ZnGa4Sb4Te (#1) by r2SCAN+rVV10 → compression modulus 54 GPa
Pb5MnTi4O15 (#75) by r²SCAN → compression modulus 74 GPa
Hf2As3 (P4/nmm) by r²SCAN → compression modulus 90 GPa
Mg2SnGeN4 (#31) by r²SCAN → compression modulus 148 GPa
ScTi2B2N2 (#187) by r²SCAN → compression modulus 253 GPa
Ir3Ge2Te (#14) by LDA → compression modulus 191 GPa
Ge3Te2Cl6 (#147) by r2SCAN+rVV10 → compression modulus 11 GPa
TlBiS2 (R-3m) by r²SCAN → compression modulus 46 GPa [experimental value: bulk modulus 37.6 GPa]
Er15Ga2Si14 (Immm) by r2SCAN+rVV10 → compression modulus 100 GPa
NaTi2Cl9 (#176) by r2SCAN+U+rVV10 → compression modulus 17 GPa
Li2BeNb4O8 (R-3m) by r²SCAN → compression modulus 175 GPa
Nb (#229) by r²SCAN → compression modulus 176 GPa [experimental value: bulk modulus 169 GPa (bcc)]
MgRu2RhIr2 (#99) by r²SCAN → compression modulus 251 GPa
CdBe2Te3 (#36) by r2SCAN+rVV10 → compression modulus 54 GPa
ZrCoSb (#189) by r²SCAN → compression modulus 123 GPa [experimental value: ZrCoSb (F-43m): bulk modulus 135 GPa]
Na3Li2Cu3Ti4O12 (#2) by r2SCAN+U → compression modulus 114 GPa
LaTaO4 (#33) by r²SCAN → compression modulus 154 GPa
Ni5Al6O14 (#12) by r²SCAN → compression modulus 202 GPa
K4ZnMnV4O14 (#81) by r2SCAN+U → compression modulus 41 GPa
W6Fe6C (Fd-3m) by r²SCAN → compression modulus 264 GPa
UW4C4 (#87) by r²SCAN → compression modulus 227 GPa
ordered ScGa0.5Al0.5 (#225) by r2SCAN+rVV10 → compression modulus 83 GPa
Cu13Mg6Co3RhSb3O26 (#5) by r2SCAN+U → compression modulus 148 GPa
KTlIn2Te4 (I422) by r2SCAN+rVV10 → compression modulus 25 GPa
CuCrS2 (P21/m) by r2SCAN+rVV10 → compression modulus 78 GPa
Ba6PdTe3 (#164) by r2SCAN+rVV10 → compression modulus 17 GPa
ScHfB4 (C2/m) by PBEsol → compression modulus 231 GPa
Cs12Cu5V6O24 (#2) by r2SCAN+U → compression modulus 23 GPa
SnGeSi4 (R-3m) by r²SCAN → compression modulus 78 GPa
Sc2InS4 (Fd-3m) by r²SCAN → compression modulus 58 GPa
Th5As4Se (#87) by PBEsol → compression modulus 110 GPa
Ni4VO4(PO4)F2 (#9) by r2SCAN+U → compression modulus 126 GPa